| crystal | space group | experiment | functional | result |
|---|---|---|---|---|
| La2RuCuZn | P21/m, #11 | - | r2SCAN meta-GGA | size of the Cu NMR quadrupolar coupling CQ 21.0 MHz; highest zero-field quadrupole resonance frequency of the Cu nuclei 10.7 MHz; Vzz(Zn) 4.26 ×10²¹ V/m²; EFG asymmetry (Zn) 0.19; size of the Zn NMR quadrupolar coupling CQ 12.6 MHz; highest zero-field quadrupole resonance frequency of the Zn nuclei 3.74 MHz |
| C10H4N4S4 | P21/c, #14 | optical gap 2.61 eV (powder, diffuse reflectance) | r²SCAN+rVV10 | calculated direct gap Eg^dir 1.67 eV |
| SnMoO4 | I41md, #109 | - | r2SCAN meta-GGA | avg. Bader vol. (Sn) 9.9 Å^3; avg. Bader vol. (Mo) 10.7 Å^3; avg. Bader vol. (O) 12.5 Å^3 |
| tantalum ditelluride (TaTe2) | Pnma, #62 | - | r²SCAN+rVV10 | R(450 nm) 34 %; R(550 nm) 34 %; R(633 nm) 39 %; R(650 nm) 40 % |
| Fr5Ce2F12 | C2/m, #12 | - | r²SCAN+U | volume 23 Å^3/atom |
| HfVFe | Imma, #74 | - | r2SCAN meta-GGA | μ_Hf -0.17 μ_B; μ_V -0.95 μ_B; μ_Fe 2.06 μ_B |
| TiCrCo | Imma, #74 | - | r2SCAN meta-GGA | average chromium spin moment with its induced spin polarisation included 1.04 μ_B; average cobalt spin moment with its induced spin polarisation included 0.49 μ_B |
| La2TiIr4Ga3 | P-4m2, #115 | - | r2SCAN meta-GGA | plasma energy 2.66 eV; rms electron group velocity at EF 3.10 ×10⁵ m/s; ρλ 22.5 ×10⁻¹⁶ Ω m²; ωp,min 1.99 eV; maximum Drude plasma frequency 2.94 eV; electrical resistivity times electron mean free path (ρ·λ) for transport along the best axis 18.9 ×10⁻¹⁶ Ω m² |